[SevenNet-0+D3(BJ) (machine-learned potential)] As1 Ga6 N5 (space group P31m): volume = 13.1 Å³/atom
[HSEsol] Hg4 S3 Se2 Zn1 (space group R3m), lattice fixed to that of Cd4ZnS3Se2: calculated band gap = 0.27 eV
[LDA (VWN)] Cu1 Ni2 Ti1 (space group I4/mmm): electronic DOS in a window of about ±0.2 eV centered on the Fermi energy = 0.459 states/eV per atom, mean Fermi velocity ⟨vF⟩ = 3.838 10⁵ m/s
[PET-MAD-S 1.6 (machine-learned potential)] Au1 H3 K1 (space group I4/mmm): volume = 13.7 Å³/atom
[LDA] CaMg2P2O8 (space group R-3): average high-frequency dielectric constant = 2.968, zero-frequency electronic refractive index (directional average) = 1.723, extraordinary minus ordinary refractive index = -0.004
[r²SCAN+D3(BJ)] S2 Zr1 (space group P63mc): calculated smallest direct gap = 1.828 eV
[PBEsol] C1 Nb1 Sn1 W1 (space group P-3m1): bulk resistivity at room temperature = 32.1 μΩ cm
[r²SCAN+SOC] Nb1 Ni2 (space group Fd-3m): calculated band gap = 0.00 eV
[RPA@r²SCAN] H2 Hf1 Te1 (space group R3m) (remark: doubtful: it includes the strain energy of another functional's geometry): E_f = -0.54 eV atom⁻¹
[r²SCAN+SOC] Cs2 F2 H4 K3 Na1 (space group C2), +0.5% (001) biaxial strain: strain energy per atom = 0.110 meV per atom, average in-plane normal stress (+ tensile, − compressive) = 0.150 GPa
[r2SCAN] Al1 C3 Ga2 Zr6 (space group C2/m): volume = 17.0 Å³/atom
[HSE06] Cd1 Hg3 S3 Te1 (space group R3m): direction-averaged hole mass mh (harmonic mean) = 0.136 m_e
[r2SCAN] CdMg2STe2 (space group C222): lowest Γ-point phonon frequency excluding acoustic modes (imaginary reported as negative) = 24.97 cm-1
[TM] Sb5AlN3P3 (space group P3m1): E_f = 0.26 eV atom⁻¹
[rev-vdW-DF2] Cd3 Te4 Zn1 (space group P-43m): volume = 34.3 Å³/atom
[LDA] A15 Cr3Si, (001) in-plane biaxial strain of -3.6%, no out-of-plane cell relaxation: electronic DOS in a window of about ±0.2 eV centered on the Fermi energy = 0.606 states/eV per atom
[HSE06] Ag1 Mg1 Zn2 (space group P4/mmm), lattice fixed to that of MgPdZn2: calculated band gap = 0.00 eV
[PBEsol] Au1 Cu1 Ni2 (space group Cmmm) (remark: without LO-TO splitting): top zone-centre optical mode = 274 cm-1
[PBEsol] Be4 Cd1 S8 Zn3 (space group P3m1): electron effective mass = 0.37 m_e
[B1WC] LaTlSSe (space group P-6m2): calculated smallest direct gap = 3.105 eV
[rVV10] Cl6 N1 S2 Sb1 (space group Immm), under an applied pressure of 0.5 GPa: volume = 24.7 Å³/atom [measured: Cl6 N1 S2 Sb1 (Immm) at ambient pressure: volume 26.22 Å³/atom (diffraction)]
[SevenNet-l3i5 (machine-learned potential)] Cu1 Gd1 Ge2 Mn1 (space group I-4m2), -3.6% (100) biaxial strain: volume = 16.9 Å³/atom
[r2SCAN] FeAsTe (space group P21/c), -1% uniaxial strain along [010] (remark: without LO-TO splitting): top zone-centre optical mode = 328 cm-1
[r2SCAN] Mg3Cd2Se5 (space group R-3m): E_f = -1.13 eV atom⁻¹
[WC] Zr2RuIn (space group P4/mmm): electronic DOS in a window of about ±0.2 eV centered on the Fermi energy = 0.807 states/eV per atom, mean Fermi velocity ⟨vF⟩ = 2.658 10⁵ m/s
[PET-MAD-S 1.6 (machine-learned potential)] Ge8 Pb3 Sn1 (space group Pmm2): volume = 28.5 Å³/atom
[MS1] InGaTe2 (space group R-3m): E_f = -0.23 eV atom⁻¹
[r2SCAN] Ni1 O3 Sr1 (space group P63mc) (remark: without LO-TO splitting): top zone-centre optical mode = 678 cm-1
[r2SCAN] B2 Mg1 S3 Se1 (space group Cm): E_f = -0.67 eV atom⁻¹
[rev-vdW-DF2] B1 Se1 (space group R-3m), -1% (0001) biaxial strain: strain energy per atom = 2.868 meV per atom, average in-plane normal stress (+ tensile, − compressive) = -2.824 GPa
[LDA] Ca2 In2 S5 (space group P-3m1), +0.8% (0001) biaxial strain: volume = 24.1 Å³/atom
[PET-OMat-S (machine-learned potential)] Ge1 Mg2 P4 Si1 (space group I-4): lowest Γ-point phonon frequency excluding acoustic modes (imaginary reported as negative) = 114.5 cm-1